DFT results

Crystal & Symmetry & System & Method & Remark & Result & measured \\
\hline
NbV2In3 & C2/m & - & r2SCAN & - & volume 18.0 Å³/atom & - \\
LiZn₂ScO₄ & #121 & - & optB88-vdW & - & lowest optical phonon at the zone centre (negative if imaginary) 152.6 cm⁻¹ & - \\
Ti₂InN & #160 & - & rSCAN & - & volume 14.3 Å³/atom & - \\
ordered Mg₀.₂Cd₀.₈Se & #82 & - & PET-OMAD-S (machine-learned potential) & - & elastic constant C44 20.55 GPa; Poisson's ratio (Hill average) 0.371; longitudinal speed of sound in a polycrystal 3.614 km/s; transverse speed of sound in a polycrystal 1.639 km/s; elastic Debye temperature 181.7 K & - \\
ordered KBa₀.₅Sr₀.₅I₃ & #146 & biaxial ε∥ = -1.5%, (0001) plane & PBEsol & - & lowest optical phonon at the zone centre (negative if imaginary) 22.32 cm⁻¹; mean electronic relative permittivity 3.192; long-wavelength refractive index (mean over directions) 1.787; birefringence (extraordinary less ordinary index) 0.005 & - \\
Cs₂CaCdP₂ & #115 & - & r2SCAN & without LO-TO splitting & highest zone-center phonon frequency 282 cm-1 & - \\
Sr₃Ga₂O₆ & #139 & - & r2SCAN & - & lowest optical phonon at the zone centre (negative if imaginary) 85.73 cm⁻¹ & - \\
BaMgHfSe₄ & #125 & - & PET-OMAD-S+D3(BJ) (machine-learned potential) & - & volume 29.2 Å³/atom & - \\
CsLiS & #194 & - & PBEsol & - & computed band gap 2.30 eV & - \\
Ba₂TiMnSe₆ & #164 & biaxial ε∥ = +1.5%, (0001) plane & PBEsol+DMFT & not the ground state & computed band gap 0.00 eV & - \\
B2NP & P-4m2 & +2.4% biaxial strain in the (001) plane & GFN1-xTB (tight binding) & - & hole mass (harmonic mean over directions) 0.422 m_e; energy relative to the unstrained cell 14.47 meV/atom; mean in-plane stress, positive in tension 10.48 GPa & - \\
BaSeSO6 & R3 & - & rVV10 & - & volume 22.0 Å³/atom & - \\
Sr₂Fe₂OS₂Cl₂ & #139 & uniaxially strained by +2% along [001], zero transverse strain & r²SCAN+rVV10 & - & net magnetic moment 0.89 μB/atom & - \\
Ti₃Fe₃Ir₃InGa₂ & #44 & - & MACE-MPA-0 (machine-learned potential) & - & formation energy -0.48 eV/atom & - \\
TaO & R-3m & at 8 GPa & LDA & - & volume 10.3 Å³/atom & TaO (Fm-3m) at ambient pressure: volume 10.81 Å³/atom (diffraction) \\
BaLuO₆I & #149 & biaxial ε∥ = +3%, (0001) plane & r2SCAN & - & energy relative to the unstrained cell 19.72 meV/atom; mean in-plane stress, positive in tension 6.285 GPa & - \\
Rb₂SiP₂ & #72 & - & MACE-MPA-0 (machine-learned potential) & - & shear modulus (Hill average) 12.33 GPa; Young's modulus (Hill average) 32.81 GPa; Poisson's ratio (Hill average) 0.330; longitudinal speed of sound in a polycrystal 4.060 km/s; transverse speed of sound in a polycrystal 2.044 km/s; elastic Debye temperature 221.2 K & - \\
Ti₂NbAl₉ & #164 & - & BEEF-vdW & - & bulk modulus 114 GPa & - \\
SrSbN & #11 & - & HSE06 & - & computed band gap 0.00 eV & - \\
CdHg₅Se₂Te₄ & #8 & - & PBEsol & - & lowest optical phonon at the zone centre (negative if imaginary) 20.02 cm⁻¹ & - \\
SrZn₂GaSi & #107 & - & OFR2 & - & density of states within about 0.2 eV of the Fermi level 0.246 states/eV per atom & - \\
Cd2HgZnSe4 & Cm & +1.6% biaxial strain in the (001) plane, other dimensions held & r2SCAN & - & lowest optical phonon at the zone centre (negative if imaginary) 26.24 cm⁻¹ & - \\
Sc₂AuIn & #123 & - & LDA & - & formation energy -0.70 eV/atom & - \\
L10 AuCu & P4/mmm & -2% uniaxial strain along [100] & PET-OMAD-S (machine-learned potential) & - & lowest optical phonon at the zone centre (negative if imaginary) 138.0 cm⁻¹ & - \\
lanthanum fluoroselenide (LaSeF) & #187 & - & PET-OMAD-S (machine-learned potential) & - & volume 20.9 Å³/atom & - \\
ScV₂N₃ & #71 & - & PBEsol & - & lowest optical phonon at the zone centre (negative if imaginary) 107.4 cm⁻¹ & - \\
ordered In₀.₂₅Al₀.₇₅P₀.₅Sb₀.₅ & #8 & ε_biax = +2% in the (001) plane, all other strains zero & r2SCAN & - & lowest optical phonon at the zone centre (negative if imaginary) 59.39 cm⁻¹ & - \\
In₅AlP₄Sb₂ & #156 & - & SevenNet-l3i5 (machine-learned potential) & - & elastic constant C44 16.97 GPa; Poisson's ratio (Hill average) 0.311; Vickers hardness (empirical estimate) 3.276 GPa; longitudinal speed of sound in a polycrystal 4.103 km/s; transverse speed of sound in a polycrystal 2.150 km/s; elastic Debye temperature 234.2 K & - \\
HfAgGe & #187 & - & PBEsol+SOC & - & volume 17.4 Å³/atom & - \\
HfIrCu₂ & #123 & - & r2SCAN & - & density of states within about 0.2 eV of the Fermi level 0.692 states/eV per atom; mean Fermi velocity 3.716 10⁵ m/s; Drude plasma energy (mean over directions) 4.804 eV; Drude plasma energy (in the basal plane) 5.360 eV; Drude plasma energy (along c) 3.432 eV; resistivity times mean free path, ρλ (mean over directions) 9.900 10⁻¹⁶ Ω m² & - \\
Hf₆Sc₂In & #71 & - & r2SCAN & - & volume 22.4 Å³/atom & - \\
NbInPb & #63 & - & PBEsol & - & formation energy 0.21 eV/atom & - \\